{"compound": "BaCu₂O₂", "space_group": "I4₁/amd", "method": "LDA+U", "V/N [A^3/atom]": 15.6, "experiment": "volume 16.48 Å³/atom (diffraction)"}
{"compound": "hexagonal cadmium(II) telluride", "space_group": "P6₃mc", "method": "r²SCAN+D3(BJ)", "V/N [A^3/atom]": 34.6, "experiment": "CdTe (F-43m): volume 34.01 Å³/atom (diffraction)"}
{"compound": "CoFeNbSi", "space_group": "F4̄3m", "system": "uniaxially strained by -3% along [110]", "method": "PBEsol", "V/N [A^3/atom]": 12.1}
{"compound": "BiLi₂NbSe₆", "space_group": "P4/m", "system": "external pressure of 2 GPa", "method": "CHGNet 0.3.0 (machine-learned potential)", "V/N [A^3/atom]": 26.0}
{"compound": "AuGaTe₂", "space_group": "I4₁/amd", "method": "SevenNet-l3i5 (machine-learned potential)", "V/N [A^3/atom]": 25.0}
{"compound": "C₂HfSi", "space_group": "R3m", "system": "(0001) biaxial strain, ε = +2%", "method": "PBEsol", "V/N [A^3/atom]": 13.3}
{"compound": "GaGe₂InTe₅", "space_group": "R3m", "method": "LDA", "V/N [A^3/atom]": 26.7}
{"compound": "GeSi₇", "space_group": "Cmm2", "system": "external pressure of 4.5 GPa", "method": "GFN1-xTB (tight binding)", "V/N [A^3/atom]": 22.2}
{"compound": "Ba2YNbO6", "space_group": "Fm-3m", "system": "+1% biaxial strain in the (111) plane", "method": "RPBE", "V/N [A^3/atom]": 16.1, "experiment": "unstrained Ba2YNbO6 (Fm-3m): volume 14.99 Å³/atom (diffraction)"}
{"compound": "Mg₆S₅Se", "space_group": "P3m1", "method": "PBEsol", "V/N [A^3/atom]": 23.1}
{"compound": "CuInSSe", "space_group": "Cc", "method": "SevenNet-0 (machine-learned potential)", "V/N [A^3/atom]": 23.5}
{"compound": "HfN₅Zr₄", "space_group": "I4/m", "method": "PBEsol", "V/N [A^3/atom]": 11.7}
{"compound": "Sn4CuAu3", "space_group": "P-3m1", "system": "-2% biaxial strain in the (0001) plane", "method": "AM05", "V/N [A^3/atom]": 21.2}
{"compound": "CeO₆Th₂", "space_group": "Immm", "system": "uniaxially strained by +0.8% along [001]", "method": "r²SCAN+D4", "V/N [A^3/atom]": 14.2}
{"compound": "Li₂NbO₆V", "space_group": "R3̄", "method": "PBEsol", "V/N [A^3/atom]": 9.9}
{"compound": "CHf₂N₂Zr", "space_group": "I4/mmm", "system": "(001) biaxial strain, ε = -0.8%", "method": "PBE", "V/N [A^3/atom]": 12.0}
{"compound": "hafnium titanate (HfTiO₄)", "space_group": "P2₁/c", "method": "r²SCAN+D3(BJ)-ATM", "V/N [A^3/atom]": 11.4}
{"compound": "C₃Ta₂Ti", "space_group": "P3̄m1", "system": "uniaxially strained by -3.6% along [0001]", "method": "PBE", "V/N [A^3/atom]": 10.7}
{"compound": "SrPbGeO4", "space_group": "P212121", "system": "+1.5% biaxial strain in the (010) plane", "method": "PBE", "V/N [A^3/atom]": 16.6}
{"compound": "Co₂Fe₂N", "space_group": "P4/mmm", "system": "external pressure of 10 GPa", "method": "PBE", "V/N [A^3/atom]": 10.1}
{"compound": "CdZnSSe", "space_group": "P3m1", "method": "RPBE", "V/N [A^3/atom]": 25.7}
{"compound": "ZrTiO4", "space_group": "Pmn21", "method": "rigid-ion Morse (force field)", "V/N [A^3/atom]": 19.3}
{"compound": "GeNiPdSi", "space_group": "Pmn2₁", "system": "(001) biaxial strain, ε = +4.5%", "method": "TPSS", "V/N [A^3/atom]": 14.6}
{"compound": "GeSi₃", "space_group": "P3m1", "system": "(101̄0) biaxial strain, ε = -1%", "method": "GFN1-xTB (tight binding)", "V/N [A^3/atom]": 22.3}
{"compound": "CdPbSeTe", "space_group": "Amm2", "system": "external pressure of 8 GPa", "method": "SevenNet-l3i5 (machine-learned potential)", "V/N [A^3/atom]": 26.4}
{"compound": "β-quartz germanium(IV) oxide", "system": "external pressure of 4 GPa", "method": "PET-OMat-S+D3(BJ) (machine-learned potential)", "V/N [A^3/atom]": 15.8, "experiment": "GeO2 (P42/mnm) at ambient pressure: volume 9.22 Å³/atom (diffraction)"}
{"compound": "CrO₆RbV", "space_group": "Imma", "system": "external pressure of 6 GPa", "method": "r²SCAN+rVV10", "V/N [A^3/atom]": 12.3}
{"compound": "Al₂Ga₅InN₈", "space_group": "I4̄m2", "system": "(001) biaxial strain, ε = +0.5%", "method": "MACE-MPA-0+D3(BJ) (machine-learned potential)", "V/N [A^3/atom]": 11.7}
{"compound": "rock-salt tantalum(IV) carbide", "space_group": "Fm3̄m", "system": "uniaxially strained by -3% along [111]", "method": "PBEsol", "V/N [A^3/atom]": 10.8, "experiment": "unstrained TaC (Fm-3m): volume 11.04 Å³/atom (diffraction)"}
{"compound": "MoN₂V", "space_group": "P3̄m1", "system": "(0001) biaxial strain, ε = +3%", "method": "r²SCAN", "V/N [A^3/atom]": 9.7}
{"compound": "HfTi3C4", "space_group": "C2/m", "method": "PET-OMat-S (machine-learned potential)", "V/N [A^3/atom]": 10.8}
{"compound": "Na2O", "space_group": "Pnma", "system": "+1% uniaxial strain along [100]", "method": "PBE", "V/N [A^3/atom]": 13.8, "experiment": "unstrained Na2O (Fm-3m): volume 14.25 Å³/atom (diffraction)"}